| crystal | symmetry | system | observed | theory | remark | cell volume per atom [Å^3/atom] |
|---|---|---|---|---|---|---|
| Ge$_3$Si | P$\bar{6}$m2 | -2% uniaxial strain along [0001] | - | r2SCAN meta-GGA | - | 21.7 |
| Li$_2$NbO$_6$Ta | R3 | R3 order with 50% unlike pairs | - | MACE-MPA-0 (machine-learned potential) | - | 12.4 |
| WSSe | P-3m1 | - | - | PBE+D3(BJ) | - | 18.6 |
| O$_8$PbSi$_2$Zr | Pmmm | at 7.5 GPa | - | DFT (PBE) | - | 10.7 |
| Co$_3$Cs$_4$F$_{12}$Ni | I4/mmm | - | - | PBE+U | - | 15.6 |
| Al$_2$CoNi$_2$Ti | Amm2 | -1.6% uniaxial strain along [010] | - | MACE-MPA-0 (machine-learned potential) | - | 12.5 |
| AlInSe$_3$ | P6$_3$/mmc | at 6 GPa | - | PET-OMat-S (machine-learned potential) | - | 23.0 |
| Hg2Nb2O7 | Fd-3m | - | - | r²SCAN+SOC | - | 13.1 |
| AlRu$_5$Ta$_2$Ti$_2$ | Amm2 | -2% uniaxial strain along [001] | - | r2SCAN meta-GGA | - | 14.7 |
| Al$_2$As$_6$Ga$_3$In | P3m1 | -0.5% biaxial strain in the (11-20) plane | - | PET-OMAD-S (machine-learned potential) | - | 23.5 |
| fcc Pt | - | - | volume 15.08 Å³/atom (diffraction) | RPBE | - | 15.9 |
| Se$_4$Tl$_3$V | I$\bar{4}$3m | -4.5% biaxial strain in the (001) plane | - | DFT-LDA | - | 25.6 |
| matlockite (PbFCl) | P4/nmm | - | volume 20.32 Å³/atom (diffraction) | PET-OMat-S (machine-learned potential) | - | 21.1 |
| W3Mo3B2P2 | Amm2 | +2% biaxial strain in the (001) plane | - | PET-MAD-S 1.6 (machine-learned potential) | - | 13.1 |
| KMgSb | P4/nmm | -4.5% biaxial strain in the (001) plane | unstrained KMgSb (P4/nmm): volume 31.65 Å³/atom (diffraction) | DFT-LDA | - | 28.2 |
| NbP | I4$_1$md | - | - | DFT (PBE) | - | 16.0 |
| Li$_2$O$_6$TiW | R3 | - | - | PET-OMat-S+D3(BJ) (machine-learned potential) | - | 10.1 |
| brookite O$_2$Ti | Pbca | - | volume 10.72 Å³/atom (diffraction) | DFT (PBEsol) | - | 10.6 |
| WN | P63/mmc | - | WN (P-6m2): volume 10.23 Å³/atom (diffraction) | DFT-LDA | - | 10.0 |
| Cl$_4$CrFe | Cm | +2.4% biaxial strain in the (001) plane | - | DFT-LDA | - | 19.6 |
| ZrTi4N5 | Immm | at 3 GPa | - | PET-MAD-S 1.6 (machine-learned potential) | - | 10.0 |
| Li$_3$NbS$_4$ | P$\bar{4}$3m | +2.25% biaxial strain in the (001) plane | - | optB88-vdW | - | 28.1 |
| NZr | P6$_3$/mmc | - | NZr (Fm-3m): volume 11.99 Å³/atom (diffraction) | rev-vdW-DF2 | - | 12.0 |
| SmPd2Ga2 | I4/mmm | -1% biaxial strain in the (110) plane | unstrained SmPd2Ga2 (I4/mmm): volume 18.52 Å³/atom (298 K, diffraction) | SevenNet-l3i5 (machine-learned potential) | doubtful: it relaxed to a cell whose proportions differ from the given one's by over 8% | 19.1 |